Calculated properties

Formula & Space group & Method & Computed band gap [eV] & experiment \\
\hline
cubic Ti3NbFe8Sn4 & Pm-3m & r²SCAN & 0.0 & - \\
triclinic Al2Ge2O7 & P-1 & r²SCAN & 4.1 & - \\
triclinic Bi4Fe2O9 & P1 & HSE & 2.9 & - \\
AgF2 & Cmce & HSE & 2.6 & AgF2 (alpha-AgF2, Pbca): band gap = 2.2 eV (ceramic, spectroscopic ellipsometry) \\